First-principles data

Q: What does mBEEF give for NaLiPbGeS4 [I-4, No. 82]?
A: The hole effective mass (harmonic mean over directions) is 1.009 m_e.

Q: What does DFT (PBEsol) give for GaAs [C2/m, No. 12]?
A: The max. Γ phonon freq. (computed cell) is 271.6 cm-1.

Task: estimate the PET-OMAD-S (machine-learned potential) result for TiNb3 [P4/mmm, No. 123].
Answer: G_H 15.93 GPa, E_VRH 45.96 GPa, elastic constant C11 152.3 GPa, elastic constant C12 129.2 GPa, elastic constant C13 115.4 GPa and elastic constant C33 168.4 GPa
In the lab, Ti0.25Nb0.75 (alloy, Im-3m) shows a Young's modulus of 104 GPa (298 K, dynamic impact).

Task: estimate the DFT (PBEsol) result for ScVO4 [Cmcm, No. 63].
Answer: volume 12.9 Å^3/atom
In experiments on ScVO4 (I41/amd), the volume is 11.72 Å³/atom (diffraction).

Task: estimate the PET-MAD-S 1.6 (machine-learned potential) result for LaAgAs [P63/mmc].
Answer: elastic constant C44 31.71 GPa, isotropic Poisson ratio (VRH) 0.327, longitudinal sound velocity v_l (polycrystalline) 3.758 km/s, v_t (polycrystal) 1.906 km/s and elastic Debye temperature θ_D 220.5 K

Task: estimate the BEEF-vdW result for ZrCo3Si2 [P6/mmm].
Answer: DOS within ~0.2 eV of E_F 0.632 states/eV per atom

Q: What does HSE06 hybrid DFT give for TaNb3V4Al4 [Pmm2, No. 25]?
A: The theoretical E_g is 0.00 eV.

Task: estimate the EAM (force field) result for L12 TiAl3 [Pm-3m, No. 221] ((001) biaxial strain, ε_∥ = +1%, ε_⊥ = 0).
Answer: ΔE vs. the undeformed cell 2.715 meV/atom and mean in-plane stress σ_∥ (positive = tensile) 2.531 GPa

Task: estimate the rigid-ion Morse (force field) result for BaSr2O3 [Immm, No. 71] (remark: without LO-TO splitting).
Answer: highest-frequency Γ mode without LO–TO splitting 503 cm-1

Task: estimate the PET-MAD-S 1.6 (machine-learned potential) result for Mg5ZnO6 [P4/mmm, No. 123].
Answer: orientation-averaged phonon thermal conductivity at 300 K 20.24 W/(m K), lattice thermal conductivity perpendicular to the c axis at 300 K 22.75 W/(m K), κ_L,c(300 K) 15.23 W/(m K) and mean phonon thermal conductivity κ_ph at 300 K, excluding phonon-isotope scattering 21.39 W/(m K)

Q: What does HSE06 hybrid DFT give for Tl2AlGaS4 [I-42m, No. 121]?
A: The formation energy is -0.79 eV per atom.

Q: What does CHGNet 0.3.0 (machine-learned potential) give for stannite Cu2MnSnSe4 [I-42m] (+2% biaxial strain in the (001) plane)?
A: The volume is 24.4 Å^3/atom.